Calculations on TaP(11-20) surface (P-6m2) (8.2 Å thin film) with DFT (r2SCAN) (remark: doubtful: it includes the strain energy of another functional's geometry) yield a surface energy of 2.71 J/m2. Calculations on Sc2Ge2S5 (P-3m1) with DFT (LDA) yield a volume of 19.4 Å^3/atom. With DFT (LDA), we obtain for I substituting for Br in Cs4Cl3Br (Pmmm) (1 in 4) a lattice parameter a of 4.044 Å, a length of lattice vector b of 5.732 Å, a c of 11.40 Å, a mean dopant-site bond length (CN = 8) of 3.611 Å and a relative change in volume per atom of 1.611 %. Calculations on NaAg3Ge2S6 (P1) with r2SCAN0 yield a theoretical electronic band gap of 3.05 eV. Calculations on Ga incorporated on the Sn sublattice in MgCu4Sn (F-43m) (on 1 of 4 sublattice sites) with DFT-PBE yield a lattice parameter a of 7.063 Å, a mean dopant-site bond length (CN = 16) of 2.925 Å and a relative change in volume per atom of -1.329 %. In experiments on bulk SnO (P4/nmm), the smallest direct gap is 2.27 eV. Calculations on a two-dimensional crystal of romarchite (SnO) (3 layers thick) with PBE+D3 yield a theoretical direct gap E_g,dir of 1.964 eV. Calculations on CrB-type YGe (Cmcm) with DFT-PBEsol yield a mean density of states in a window of roughly ±0.2 eV centred on E_F of 0.513 states/eV per atom and an average v_F of 4.501 10⁵ m/s. Calculations on GeSi3C (P1) with GFN1-xTB (tight binding) yield a mean density of states in a window of roughly ±0.4 eV centred on E_F of 0.081 states/eV per atom. With EAM (force field), we obtain for FeCo2Pd (P4mm) a lowest zone-center optical phonon frequency (negative if imaginary) of 122.6 cm⁻¹. With DFT-PBEsol, we obtain for a (010) film of WRuO4 (about 14 Å thick ({110} on the underlying tetragonal axes)) a mean density of states in a window of roughly ±0.2 eV centred on E_F of 0.426 states/eV per atom. Calculations on Se incorporated on the P sublattice in Al2NP (R-3m) (on 1 of 7 sublattice sites) with PBE+D3(BJ) (remark: doubtful: it includes the strain energy of another functional's geometry) yield a substitutional energy of 0.42 eV. Calculations on RuNbO4 (Cmmm) with DFT-PBEsol yield a volume of 11.0 Å^3/atom. With DFT (LDA), we obtain for NbNiSi(110) surface (F-43m) (3.9 Å thin film) an average distance from each atom to its closest neighbor of 2.326 Å, a film thickness measured between the outermost atomic centers of 1.983 Å and a minimum distance between any two atoms of 2.284 Å. Calculations on tialite (Al2TiO5) with DFT-PBEsol yield an average electron effective mass of 2.45 m0. Experiment gives AgInTe2 (I-42d) a volume of 33.02 Å³/atom (diffraction). Calculations on AgInTe2 (P-4m2) with DFT-PBEsol yield a volume of 33.0 Å^3/atom. With BLYP, we obtain for a neutral Cr vacancy in MnCr2O4 (I41md) (28-atom cell) (remark: doubtful: the moment doesn't fit the electron count, so bands are partly filled on this k-mesh) a total magnetic moment per cell of 1.678 Bohr magnetons and a maximum atom-resolved spin moment of 4.209 Bohr magnetons. Calculations on a neutral Se monovacancy (site 2 of 3) in ordered PtS0.5Se1.5 (P3m1) (pure-element reservoirs, 24-atom supercell) with PBE+D3(BJ) yield a formation energy E_f of 2.00 eV. With DFT-PBE, we obtain for GeSc2Te4 (I-4m2) a lattice parameter a of 5.920 Å and a c of 11.73 Å. When SnSSe (alloy, P-3m1) is measured, the band gap is 1.59 eV (nanostructure, diffuse reflectance). Calculations on a two-dimensional crystal of SnSSe (C2/m) (2 layers thick) with HSE06@PBE yield a theoretical electronic band gap of 1.54 eV. Calculations on BaPbSn2O6(100) surface (I-42m) (11.7 Å thin film) with DFT-PBE yield an average distance from each atom to its closest neighbor of 2.166 Å, a film thickness measured between the outermost atomic centers of 11.04 Å and a minimum distance between any two atoms of 1.971 Å. Calculations on zinc-blende Si0.5Ge0.5(110) surface (9.8 Å thick hydrogen-passivated film) with DFT-PBEsol yield an EA of 3.51 eV. Calculations on B1 CdO(001) surface (14.1 Å thin film) with optB86b-vdW yield a mean density of states in a window of roughly ±0.2 eV centred on E_F of 0.203 states/eV per atom. Calculations on a two-dimensional crystal of ZrSnN2Cl2 (C2/m) (1-layer) with PBE+D3(BJ) yield an average distance from each atom to its closest neighbor of 2.312 Å, a thickness d from the bottommost to the topmost atom of 6.477 Å, a lattice parameter a of 3.500 Å and a length of lattice vector b of 6.340 Å. Calculations on Ga incorporated on the Ge sublattice (site 1 of 6) in Ge6STe5 (P1) (on 1 of 12 sublattice sites) with DFT-PBEsol yield a lattice parameter a of 4.139 Å, a length of lattice vector b of 7.159 Å, a c of 10.84 Å, a mean dopant-site bond length (CN = 6) of 2.938 Å and a relative change in volume per atom of -1.234 %.